Calculated properties

| Compound | Symmetry | System | Method | Remark | Result | measured |
|---|---|---|---|---|---|---|
| PbTiCl₆ | R3 | - | vdW-DF2 | - | bulk modulus B0 22 GPa | - |
| NiI₂ | C2/m | [100] axis strained uniaxially by -1.6% | DFT (PBE) | - | maximum local spin moment 1.270 Bohr magnetons | unstrained NiI2 (C2/m): ordered moment = 1.6 μB (for Ni, 4.2 K) |
| ReAg | Pm3̄m | - | DFT (PBE) | without LO-TO splitting | top zone-centre optical mode 192 cm^-1 | - |
| Al2NP | R3m | - | r²SCAN+D3(BJ)-ATM | without LO-TO splitting | top zone-centre optical mode 664 cm^-1 | - |
| HfV₄C₃ | P6₃/mmc | +2% strain along the [0001] axis, no transverse cell relaxation | PET-MAD-S 1.6 (machine-learned potential) | - | elastic strain energy 4.780 meV per atom; uniaxial stress (tension positive) 6.677 GPa | - |
| open-framework Si (Si24) | - | under an applied pressure of 6 GPa | PET-MAD-S 1.6 (machine-learned potential) | - | volume per atom 20 Å³ per atom | Si (Fd-3m) at ambient pressure: volume = 20.02 Å³/atom (diffraction) |
| SnGe2SiO8 | Imm2 | - | DFT (PBE) | doubtful: it includes the strain energy of another functional's geometry | energy relative to the ordered Cmmm structure 6.624 meV per atom | - |
| Li₂BiNbO₆ | R3̄ | - | vdW-DF | - | hole effective mass mh* harmonically averaged over directions 2.750 m0; GH 64.71 GPa; Young's modulus (Voigt–Reuss–Hill average) 158.9 GPa; elastic modulus C11 189.6 GPa; elastic modulus C12 48.58 GPa | - |